Calculated properties

## 10^19.3 cm⁻³ Al-doped 4H-SiC from growth at 2000 °C and anion share 1
VASP (PBEsol with hybrid band edges) results
log10 of the hole concentration in cm⁻³: 16.91
acceptor binding energy: 0.354 eV
supersaturation (μ − μ_sat): -0.617 eV

## Ba3Al2Si2H4 in R-3m, (0001) surface
r2SCAN+rVV10 results
valence band maximum below the vacuum level: 3.42 eV

## niobium iridium germanide NbIrGe in #62, (2 1 0) surface
r2SCAN results
surface energy: 1.94 J/m²

## scheelite-type hafnium silicate, (0 0 1) surface
r2SCAN+rVV10 results
surface energy: 1.44 J/m²

## bismuth selenobromide (BiSeBr) in #62
r2SCAN+rVV10 results
volume per atom: 29.8 A^3/atom

## Rb3WO4F in Imma
r2SCAN results
net spin moment: 0.00 μ_B/atom

## yttrium zinc sulfide Y2ZnS4 in #227
HSE06 results
theoretical direct gap E_g^dir: 1.64 eV

## Ni3Sb2Se2 in C2/m, (001) surface, no spin
r2SCAN results
surface energy: 0.54 J/m²

## Nb8AsSe in P4/nmm
r2SCAN results
net spin moment: 0.00 μ_B/atom

## ThAl2 in P6/mmm
r2SCAN+rVV10 results
volume per atom: 23.3 A^3/atom
measured: volume 23.13 Å³/atom (diffraction)

## Be2(BO3)(OH) in P21, (001) surface
r2SCAN+rVV10 results
valence band maximum below the vacuum level: 7.11 eV

## intermetallic BaCu2Ga in #166
r2SCAN results
net spin moment: 0.00 μ_B/atom

## Hf4Ni5Sn4 in P-43m
r2SCAN results
ρ_calc: 10.73 g/cm3
energy relative to competing phases: 61 meV atom⁻¹
cohesion energy: 5.33 eV/atom
density of states at the Fermi energy: 0.31 per eV per atom

## intermetallic BaHf2Pd2 in #139, (0 0 1) surface
r2SCAN results
surface energy: 0.37 J/m²

## H|Si2|H at +2.1% strain with 4×10¹² holes per cm²
Our DFT code (LDA, charged gate) results
energy-gap Stark shift: -5 meV
CET: 1.83 nm

## Nd4N2Se3 in #12
r2SCAN results
modulus of rigidity: 34 GPa
modulus of elasticity: 87 GPa

## hcp silver in #194, (0001) surface
r2SCAN results
work function Φ: 4.37 eV
measured: Ag (Fm-3m): work function 4.3 eV (bulk)

## sinhalite (MgAlBO4)
r2SCAN results
formation energy: -3.03 eV/atom

## HfO2: monoclinic HfO2 with 1 N, 1 Si and 1 H added, and 1 O removed, in charge state +2, structure e8befc
r2SCAN results
E − E_start: -1.90 eV

## gallium actinium oxide GaAcO3 in #221
r2SCAN results
compression modulus: 191 GPa

## InAs strained by +0.6%
PBEsol results
formation energy relative to the binaries: 0.0 meV atom⁻¹

## Si: the Si(001) surface with 1 C, 2 F and 1 H added, and 1 Si removed, structure 63ebfa
r2SCAN results
E − E_start: -8.18 eV

## Hg3SiO5 in #11
HSE06 results
theoretical direct gap E_g^dir: 2.21 eV

## PbInCl7 in C2/m
r2SCAN+rVV10 results
volume per atom: 27.5 A^3/atom

## Hf2As2S7 in #6
HSE06 results
theoretical direct gap E_g^dir: 1.43 eV

## cerium nickel borocarbide (CeNi2B2C) in #139
r2SCAN results
ρ_calc: 7.25 g/cm3
energy relative to competing phases: -35 meV atom⁻¹
cohesion energy: 6.06 eV/atom
density of states at the Fermi energy: 0.65 per eV per atom

## NaInSi2O6 clinopyroxene
r2SCAN+rVV10 results
ρ_calc: 4.18 g/cm3
energy relative to competing phases: -35 meV atom⁻¹
cohesion energy: 5.74 eV/atom
measured: density 4.13 g/cm³ (pyroxene, calculated from X-ray cell)

## hafnium mercury carbide Hf2HgC in #194, (0001) surface
r2SCAN+rVV10 results
surface energy: 1.98 J/m²

## ZnTe, doped with 10^17.5 cm⁻³ Na, grown at 1000 °C with anion share 1
Our DFT code (r2SCAN) results
log10 of the hole concentration in cm⁻³: 19.47
acceptor binding energy: 0.0447 eV
log₁₀(compensating charge density/cm⁻³): 15.59
supersaturation (μ − μ_sat): -0.376 eV

## barium thorium nitride Ba2ThN2 in #164
HSE06 results
theoretical bandgap energy: 0.00 eV

## CrTh2N3 in Immm, (001) surface
r2SCAN+rVV10 results
work function Φ: 2.07 eV

## cesium copper iodide CsCu2I3 in #63
r2SCAN+rVV10 results
ρ_calc: 5.23 g/cm3
energy relative to competing phases: 6 meV atom⁻¹
cohesion energy: 2.96 eV/atom
measured: density 5.01 g/cm³ (single crystal)